Ti₂PtNiGe₂ (Pm, monoclinic), neutral Pt vacancy (site 2 of 4), 48-site supercell
functional: HISS
computed maximum bandgap in the neighbourhood of the Fermi energy: 0.586 eV
computed highest occupied to lowest unoccupied eigenvalue gap: 0.586 eV

GaAl₄P₄As (Cm, monoclinic)
functional: DFT (r2SCAN)
computed maximum bandgap in the neighbourhood of the Fermi energy: 1.817 eV
computed highest occupied to lowest unoccupied eigenvalue gap: 1.817 eV

Pb₅SnSe₆ (P3̄m1, trigonal), neutral Pb vacancy (site 1 of 3), 36-site supercell
functional: HSE12s
remark: doubtful
computed maximum bandgap in the neighbourhood of the Fermi energy: 0.724 eV

Ca4Al6O13 (I-43m), Nb substituting for Ca, 1 in 8
functional: hybrid DFT (HSE06)
computed maximum bandgap in the neighbourhood of the Fermi energy: 3.042 eV
computed highest occupied to lowest unoccupied eigenvalue gap: 1.418 eV
cell spin magnetic moment: 3 Bohr magnetons
max. atomic spin moment m_s: 1.816 Bohr magnetons

trirutile nickel tantalate, Sc substituting for Ta, 1/8 substitution
functional: hybrid DFT (HSE06)
remark: doubtful
computed maximum bandgap in the neighbourhood of the Fermi energy: 1.506 eV

ordered Mg₀.₂Zn₀.₈Se (I4̄, tetragonal), neutral Se self-interstitial, 30-site supercell
functional: DFT (LDA)
computed maximum bandgap in the neighbourhood of the Fermi energy: 1.094 eV
computed highest occupied to lowest unoccupied eigenvalue gap: 1.094 eV

Na₂CoSnO₄ (P2/m, monoclinic), Pb substituting for Sn, 1/4 substitution
functional: HSE03
computed maximum bandgap in the neighbourhood of the Fermi energy: 2.017 eV
computed highest occupied to lowest unoccupied eigenvalue gap: 2.017 eV
cell spin magnetic moment: 12 Bohr magnetons
max. atomic spin moment m_s: 2.696 Bohr magnetons

β-bismuth orthotantalate, Ge substituting for Ta (site 1 of 2), 1/4 substitution
functional: hybrid DFT (HSE06)
computed maximum bandgap in the neighbourhood of the Fermi energy: 3.201 eV
computed highest occupied to lowest unoccupied eigenvalue gap: 0.898 eV
cell spin magnetic moment: 1 Bohr magnetons
max. atomic spin moment m_s: 0.287 Bohr magnetons
experiment: undoped BiTaO4 (P-1): band gap = 2.77 eV (powder, UV-visible diffuse reflectance)

moissanite-6H (carborundum), Mo substituting for Si (site 3 of 3), 1/24 substitution
functional: HISS
remark: doubtful
computed maximum bandgap in the neighbourhood of the Fermi energy: 1.904 eV
experiment: undoped SiC (6H, P63mc): band gap = 3.0 eV (300 K)

In4Ga3N7 (I-4m2), C substituting for N (site 1 of 4), 7.14% C
functional: hybrid DFT (HSE06)
computed maximum bandgap in the neighbourhood of the Fermi energy: 0.331 eV
computed highest occupied to lowest unoccupied eigenvalue gap: 0.000 eV

Pb₂CoTeO₆ (C2/m, monoclinic), Cr substituting for Co, 1/4 substitution
functional: r2SCAN+rVV10
remark: doubtful: the cell isn't fully relaxed
computed maximum bandgap in the neighbourhood of the Fermi energy: 0.827 eV
computed highest occupied to lowest unoccupied eigenvalue gap: 0.000 eV

ZnPo (zinc polonide) (F4̄3m, cubic), neutral Po vacancy, 32-site supercell
functional: HISS
computed maximum bandgap in the neighbourhood of the Fermi energy: 1.199 eV
computed highest occupied to lowest unoccupied eigenvalue gap: 1.199 eV